Simulation summary

Calculations on ordered Al0.75Ga0.25Sb0.5As0.5 (space group Cmm2, no. 35) (+2.4% (001) biaxial strain) with DFT (PBEsol) yield a unit-cell parameter a of 8.564 Å, a lattice constant b of 8.565 Å, a lattice parameter c of 5.780 Å, a density ρ of 4.261 g cm⁻³, a ⟨d_NN⟩ of 2.550 Å and a d_min(Sb–first shell) of 2.634 Å.
With DFT (PBEsol), we obtain for Nb3HfSi4 (space group Pmmm, no. 47) (P = 8 GPa) a unit-cell parameter a of 3.552 Å, a lattice constant b of 4.540 Å, a lattice parameter c of 7.492 Å, a density ρ of 7.829 g cm⁻³, a ⟨d_NN⟩ of 2.572 Å and a d_min(Si–first shell) of 2.557 Å.
Calculations on Chevrel-phase Mo6BaS8 (-1.5% (0001) biaxial strain) with r2SCAN meta-GGA yield a unit-cell parameter a of 9.227 Å, a lattice parameter c of 11.92 Å, a density ρ of 5.496 g cm⁻³, a ⟨d_NN⟩ of 2.454 Å, a d_min(Ba–first shell) of 3.017 Å and a longest Ba–X distance (X = first-shell neighbor) of 3.193 Å. When unstrained Mo6BaS8 (Chevrel phase, rhombohedral, R-3) is measured, a = 9.297, c = 11.773 Å (295 K, neutron powder diffraction).
Calculations on ordered Al0.5Ga1.5NSb (space group Cm, no. 8) with DFT (PBEsol) yield a unit-cell parameter a of 11.77 Å, a lattice constant b of 3.090 Å, a lattice parameter c of 9.016 Å, a density ρ of 5.864 g cm⁻³, a ⟨d_NN⟩ of 2.140 Å and a β angle of the conventional unit cell of 118.7 deg.
With PBE+U, we obtain for Ni2Na2Ge2O7 (space group Ama2, no. 40) a unit-cell parameter a of 14.14 Å, a lattice constant b of 9.514 Å and a lattice parameter c of 5.290 Å.
With DFT (PBEsol), we obtain for Ta2Nb3VN6 (space group P3m1) a unit-cell parameter a of 2.904 Å, a lattice parameter c of 16.94 Å, a density ρ of 10.41 g cm⁻³, a ⟨d_NN⟩ of 2.183 Å, a d_min(N–first shell) of 2.112 Å and a longest N–X distance (X = first-shell neighbor) of 2.213 Å.
With DFT (PBE), we obtain for Pb4Al5Ni3Nd2 (space group Cmcm, no. 63) a unit-cell parameter a of 16.98 Å, a lattice constant b of 7.887 Å and a lattice parameter c of 9.402 Å.
With PBE+D3(BJ), we obtain for NbScPS2 (space group R3m, no. 160) (-1.5% (0001) biaxial strain) a unit-cell parameter a of 3.451 Å, a lattice parameter c of 26.45 Å, a density ρ of 4.254 g cm⁻³, a ⟨d_NN⟩ of 2.474 Å, a d_min(P–first shell) of 2.513 Å and a longest P–X distance (X = first-shell neighbor) of 2.643 Å.
Calculations on AuTlI4 (space group P21/c) (+1.5% biaxial strain in the (001) plane) with rev-vdW-DF2 yield a unit-cell parameter a of 8.376 Å, a lattice constant b of 4.930 Å, a lattice parameter c of 13.76 Å, a density ρ of 6.318 g cm⁻³, a ⟨d_NN⟩ of 2.806 Å and a d_min(I–first shell) of 2.661 Å.
With DFT (PBE), we obtain for ordered Mg0.375Cd0.375Zn0.25S (space group C2/m, no. 12) (P = 4.5 GPa) a unit-cell parameter a of 24.22 Å, a lattice constant b of 3.682 Å, a lattice parameter c of 6.383 Å, a density ρ of 4.671 g cm⁻³, a ⟨d_NN⟩ of 2.572 Å and a d_min(Zn–first shell) of 2.520 Å.
With DFT (PBEsol), we obtain for Al2NP (space group R3m, no. 160) (+3% (0001) biaxial strain) a unit-cell parameter a of 3.549 Å, a lattice parameter c of 17.20 Å, a density ρ of 2.628 g cm⁻³, a ⟨d_NN⟩ of 2.046 Å, a d_min(Al–first shell) of 1.899 Å and a longest Al–X distance (X = first-shell neighbor) of 2.108 Å.
Calculations on NbMoO5 (space group I4mm) with DFT (PBEsol) yield a unit-cell parameter a of 5.218 Å, a lattice parameter c of 9.307 Å, a density ρ of 3.523 g cm⁻³ and a ⟨d_NN⟩ of 1.865 Å.
Calculations on WMoGeSi3 (space group Amm2) (-0.5% biaxial strain in the (100) plane) with DFT (PBEsol) yield a unit-cell parameter a of 4.570 Å, a lattice constant b of 4.539 Å, a lattice parameter c of 7.869 Å, a density ρ of 8.885 g cm⁻³, a ⟨d_NN⟩ of 2.596 Å and a d_min(Si–first shell) of 2.571 Å.
Calculations on VAs3O9 (space group Cc, no. 9) with PBE+U yield a unit-cell parameter a of 12.03 Å, a lattice constant b of 7.092 Å, a lattice parameter c of 10.10 Å and a β angle of the conventional unit cell of 93.00 deg.
With DFT (PBE), we obtain for FeCdMg6O8 (space group P4/mmm, no. 123) (+0.5% (001) biaxial strain) a unit-cell parameter a of 4.402 Å, a lattice parameter c of 8.619 Å, a density ρ of 4.395 g cm⁻³, a ⟨d_NN⟩ of 2.115 Å, a d_min(Cd–first shell) of 2.201 Å and a longest Cd–X distance (X = first-shell neighbor) of 2.292 Å.
Calculations on NbWMo2S8 (space group P-6m2) (at 1 GPa) with PBE+D3(BJ) yield a unit-cell parameter a of 3.177 Å, a lattice parameter c of 23.72 Å, a density ρ of 5.809 g cm⁻³, a ⟨d_NN⟩ of 2.413 Å, a d_min(W–first shell) of 2.410 Å and a longest W–X distance (X = first-shell neighbor) of 2.410 Å.
With DFT (PBEsol), we obtain for ordered Cd0.5Zn0.5O (space group P3m1, no. 156) a unit-cell parameter a of 3.373 Å, a lattice parameter c of 5.630 Å, a density ρ of 6.279 g cm⁻³, a ⟨d_NN⟩ of 2.015 Å, a d_min(Zn–first shell) of 1.938 Å and a longest Zn–X distance (X = first-shell neighbor) of 2.030 Å.
Calculations on Cr4Mo4CN7 (space group P3m1, no. 156) (+2% (0001) biaxial strain) with DFT (PBE) (remark: doubtful) yield a unit-cell parameter a of 2.840 Å, a lattice parameter c of 21.57 Å, a density ρ of 7.736 g cm⁻³, a ⟨d_NN⟩ of 2.099 Å, a d_min(Cr–first shell) of 2.056 Å and a longest Cr–X distance (X = first-shell neighbor) of 2.080 Å.
With DFT (PBEsol), we obtain for P2O5 (space group Fdd2, no. 43) a unit-cell parameter a of 8.134 Å, a lattice constant b of 16.46 Å, a density ρ of 2.588 g cm⁻³ and a ⟨d_NN⟩ of 1.514 Å. As measured, P2O5 (Fdd2) has a = 8.115, b = 16.314, c = 5.265 Å (diffraction, on the paper's own axes) and a density of 2.72 g/cm³ (O-form, orthorhombic).
With DFT (PBEsol), we obtain for Cd2PCl (space group R3m, no. 160) a unit-cell parameter a of 4.289 Å, a lattice parameter c of 20.53 Å, a density ρ of 4.436 g cm⁻³, a ⟨d_NN⟩ of 2.524 Å, a d_min(Cl–first shell) of 2.740 Å and a longest Cl–X distance (X = first-shell neighbor) of 3.034 Å.
With DFT (PBEsol), we obtain for ordered AlP0.5As0.5 (space group P3m1, no. 156) a unit-cell parameter a of 3.939 Å, a lattice parameter c of 19.30 Å, a density ρ of 3.070 g cm⁻³ and a ⟨d_NN⟩ of 2.395 Å.
Calculations on YSc2Al3N6 (space group C2/m) (+1% biaxial strain in the (001) plane) with DFT (PBEsol) yield a unit-cell parameter a of 5.338 Å, a lattice constant b of 9.525 Å, a lattice parameter c of 5.240 Å, a density ρ of 4.480 g cm⁻³, a ⟨d_NN⟩ of 2.055 Å and a d_min(Y–first shell) of 2.293 Å.
Calculations on ordered Ta0.5Nb0.5P (space group Imm2, no. 44) with DFT (PBE) yield a unit-cell parameter a of 3.332 Å, a lattice constant b of 3.347 Å, a lattice parameter c of 11.43 Å, a density ρ of 8.750 g cm⁻³, a ⟨d_NN⟩ of 2.537 Å and a d_min(P–first shell) of 2.536 Å.
Calculations on ordered Mg0.5Zn0.5O (space group P-6m2, no. 187) with DFT (PBEsol) yield a unit-cell parameter a of 3.475 Å, a lattice parameter c of 4.281 Å, a density ρ of 4.513 g cm⁻³, a ⟨d_NN⟩ of 2.006 Å, a d_min(O–first shell) of 2.006 Å and a longest O–X distance (X = first-shell neighbor) of 2.141 Å.
With DFT (PBE), we obtain for TiSi2O6 (space group C2, no. 5) (-1.2% uniaxial deformation along [010]) a unit-cell parameter a of 9.490 Å, a lattice constant b of 4.997 Å, a lattice parameter c of 5.766 Å, a density ρ of 2.430 g cm⁻³, a ⟨d_NN⟩ of 1.653 Å and a d_min(Si–first shell) of 1.632 Å.
Calculations on K2MgHfO4 (space group C2/m) (+2% uniaxial strain along [001]) with DFT (PBEsol) yield a unit-cell parameter a of 12.19 Å, a lattice constant b of 3.180 Å, a lattice parameter c of 5.643 Å, a density ρ of 5.296 g cm⁻³, a ⟨d_NN⟩ of 2.244 Å and a d_min(K–first shell) of 2.662 Å.
Calculations on HgGeO3 (space group R32) (at 3 GPa) with DFT (PBEsol) yield a unit-cell parameter a of 5.477 Å, a lattice parameter c of 13.34 Å, a density ρ of 9.237 g cm⁻³, a ⟨d_NN⟩ of 1.980 Å, a d_min(Hg–first shell) of 2.182 Å and a longest Hg–X distance (X = first-shell neighbor) of 2.182 Å.
Calculations on ordered Hf0.25Zr0.375Ti0.375N (space group P2/m, no. 10) (-4.5% (001) biaxial strain) with DFT (PBEsol) yield a unit-cell parameter a of 5.959 Å, a lattice constant b of 2.989 Å, a lattice parameter c of 9.014 Å, a density ρ of 9.168 g cm⁻³, a ⟨d_NN⟩ of 2.086 Å and a d_min(N–first shell) of 2.042 Å.
With DFT (PBEsol), we obtain for ordered Mg0.5Cd0.5Te0.75Se0.25 (space group C2, no. 5) a unit-cell parameter a of 14.20 Å, a lattice constant b of 6.345 Å, a lattice parameter c of 6.348 Å, a density ρ of 4.769 g cm⁻³, a ⟨d_NN⟩ of 2.678 Å and a β angle of the conventional unit cell of 116.5 deg.
Calculations on GeS (space group R3m, no. 160) with DFT-LDA yield a unit-cell parameter a of 3.736 Å, a lattice parameter c of 9.364 Å, a density ρ of 4.607 g cm⁻³, a ⟨d_NN⟩ of 2.546 Å, a d_min(S–first shell) of 2.546 Å and a longest S–X distance (X = first-shell neighbor) of 2.789 Å. Measurements on GeS (amorphous) find a density of 3.31 g/cm³.
With DFT-LDA, we obtain for Co7Ge4 (space group P-6m2) a unit-cell parameter a of 3.881 Å, a lattice parameter c of 9.699 Å, a density ρ of 9.226 g cm⁻³, a ⟨d_NN⟩ of 2.302 Å, a d_min(Co–first shell) of 2.241 Å and a longest Co–X distance (X = first-shell neighbor) of 2.583 Å.
With DFT (PBE), we obtain for Ni9Al3C (space group P4/mmm) a unit-cell parameter a of 3.707 Å, a lattice parameter c of 10.54 Å, a density ρ of 7.125 g cm⁻³, a ⟨d_NN⟩ of 2.238 Å, a d_min(Al–first shell) of 2.468 Å and a longest Al–X distance (X = first-shell neighbor) of 2.691 Å.